First-principles data

With EAM (force field), we obtain for tetragonal Ti6MoWFe4 [I4/mmm] a shear modulus (Hill average) of 64.65 GPa, a Young's modulus (Hill average) of 170.4 GPa, a highest zone-centre vibration of the computed cell of 296.0 cm⁻¹, an energy of mixing from Ti3MoFe2 and Ti3WFe2 in the P4/mmm structure of 0.438 meV/atom, a Poisson's ratio (Hill average) of 0.318 and a longitudinal speed of sound in a polycrystal of 5.753 km/s.
Calculations on monoclinic Sr2AgAl [P21/m] with PET-OMat-S (machine-learned potential) (remark: doubtful: it relaxed to a cell whose proportions differ from the given one's by over 8%) yield a shear modulus (Hill average) of 9.26 GPa, a Young's modulus (Hill average) of 24.89 GPa, a Poisson's ratio (Hill average) of 0.344, a longitudinal speed of sound in a polycrystal of 3.171 km/s, a transverse speed of sound in a polycrystal of 1.547 km/s and an elastic Debye temperature of 160.9 K.
With r2SCAN, we obtain for monoclinic YScC3N6 [Cm] a shear modulus (Hill average) of 50.67 GPa, a Young's modulus (Hill average) of 132.8 GPa, an energy of mixing from Y2C3N6 and Sc2C3N6 in the C2/m structure of 10.97 meV/atom, a Poisson's ratio (Hill average) of 0.310, a longitudinal speed of sound in a polycrystal of 7.556 km/s and a transverse speed of sound in a polycrystal of 3.961 km/s.
With PET-OMAD-S (machine-learned potential), we obtain for cubic HfGe [Fm-3m] a shear modulus (Hill average) of 60.73 GPa, a Young's modulus (Hill average) of 156.2 GPa, an elastic constant C11 of 306.1 GPa, an elastic constant C12 of 29.07 GPa, an elastic constant C44 of 32.35 GPa and a Poisson's ratio (Hill average) of 0.286.
Calculations on monoclinic BaPt2AsSb [P21/m] with PET-OMAD-S (machine-learned potential) yield a shear modulus (Hill average) of 22.46 GPa, a Young's modulus (Hill average) of 62.44 GPa, a Poisson's ratio (Hill average) of 0.390, a longitudinal speed of sound in a polycrystal of 3.390 km/s, a transverse speed of sound in a polycrystal of 1.440 km/s and an elastic Debye temperature of 172.4 K.
With PET-OMAD-S (machine-learned potential), we obtain for tetragonal LaAuAl5Ga [P4mm] a shear modulus (Hill average) of 30.43 GPa, a Young's modulus (Hill average) of 80.77 GPa, a highest zone-centre vibration of the computed cell of 368.4 cm⁻¹, an energy of mixing from LaAuGa6 and LaAuAl6 in the P4/mmm structure of -55.75 meV/atom, a Poisson's ratio (Hill average) of 0.327 and a longitudinal speed of sound in a polycrystal of 4.516 km/s.
With PET-MAD-S 1.6 (machine-learned potential), we obtain for orthorhombic CsK2Cl3 [Immm] a shear modulus (Hill average) of 9.34 GPa, a Young's modulus (Hill average) of 23.52 GPa, a Poisson's ratio (Hill average) of 0.259, a longitudinal speed of sound in a polycrystal of 3.388 km/s, a transverse speed of sound in a polycrystal of 1.933 km/s and an elastic Debye temperature of 195.3 K.
Calculations on monoclinic TiAu9 [C2/m] with EAM (force field) yield a shear modulus (Hill average) of 26.30 GPa, a Young's modulus (Hill average) of 74.73 GPa, a Poisson's ratio (Hill average) of 0.421, a longitudinal speed of sound in a polycrystal of 3.306 km/s, a transverse speed of sound in a polycrystal of 1.223 km/s and an elastic Debye temperature of 160.2 K.
Calculations on FeCoPd2 [I4/mmm] with PET-OMat-S (machine-learned potential) yield a shear modulus (Hill average) of 76.30 GPa, a Young's modulus (Hill average) of 195.5 GPa, an elastic constant C11 of 206.7 GPa, an elastic constant C12 of 131.0 GPa, an elastic constant C13 of 111.6 GPa and an elastic constant C33 of 218.9 GPa.
Calculations on tetragonal Nb2Co2In [P4/mbm] with PET-OMat-S (machine-learned potential) yield a shear modulus (Hill average) of 63.91 GPa, a Young's modulus (Hill average) of 170.5 GPa, an elastic constant C11 of 233.3 GPa, an elastic constant C12 of 129.5 GPa, an elastic constant C13 of 145.2 GPa and an elastic constant C33 of 235.0 GPa.
With MACE-MPA-0 (machine-learned potential), we obtain for Y3LuSc4In2N10 [C2] a shear modulus (Hill average) of 123.5 GPa, a Young's modulus (Hill average) of 300.8 GPa, a highest zone-centre vibration of the computed cell of 604.4 cm⁻¹, an energy of mixing from Y2Sc2InN5 and Lu2Sc2InN5 in the C2 structure of 5.013 meV/atom, a Poisson's ratio (Hill average) of 0.218 and a longitudinal speed of sound in a polycrystal of 7.339 km/s.
Calculations on BeV2O6 [C2] with MACE-MPA-0 (machine-learned potential) (remark: doubtful) yield a shear modulus (Hill average) of 34.56 GPa, a Young's modulus (Hill average) of 93.27 GPa and a Poisson's ratio (Hill average) of 0.349.
With MACE-MPA-0 (machine-learned potential), we obtain for hexagonal GeO2 a shear modulus (Hill average) of 25.97 GPa, a Young's modulus (Hill average) of 64.37 GPa, an elastic constant C11 of 62.56 GPa, an elastic constant C12 of 23.10 GPa, an elastic constant C13 of 26.73 GPa and an elastic constant C33 of 102.5 GPa. When it is measured, the C11 is 64 GPa (single crystal, Brillouin scattering), the C12 is 22 GPa (single crystal, Brillouin scattering), the C13 is 32 GPa (single crystal, Brillouin scattering) and the C33 is 118 GPa (single crystal, Brillouin scattering). When GeO2 (amorphous, glass) is measured, the Young's modulus is 43.3 GPa. When GeO2 (amorphous, vitreous) is measured, the shear modulus is 18.1 GPa (298 K).
With PET-OMAD-S (machine-learned potential), we obtain for rhombohedral Ta5Mo2 [R-3m] a shear modulus (Hill average) of 49.77 GPa, a Young's modulus (Hill average) of 137.7 GPa, an elastic constant C11 of 255.5 GPa, an elastic constant C12 of 167.2 GPa, an elastic constant C13 of 163.3 GPa and an elastic constant C33 of 269.3 GPa.
Calculations on triclinic CdSbAsO5 [P-1] with MACE-MPA-0 (machine-learned potential) yield a shear modulus (Hill average) of 24.30 GPa, a Young's modulus (Hill average) of 60.97 GPa, a highest zone-centre vibration of the computed cell of 796.9 cm⁻¹, a Poisson's ratio (Hill average) of 0.254, a longitudinal speed of sound in a polycrystal of 3.741 km/s and a transverse speed of sound in a polycrystal of 2.148 km/s.
With PET-MAD-S 1.6 (machine-learned potential), we obtain for orthorhombic BaAlGaSe4 [Ama2] a shear modulus (Hill average) of 17.74 GPa, a Young's modulus (Hill average) of 44.44 GPa, a highest zone-centre vibration of the computed cell of 398.8 cm⁻¹, an energy of mixing from BaGa2Se4 and BaAl2Se4 in the Cccm structure of 1.211 meV/atom, a Poisson's ratio (Hill average) of 0.253 and a longitudinal speed of sound in a polycrystal of 3.469 km/s.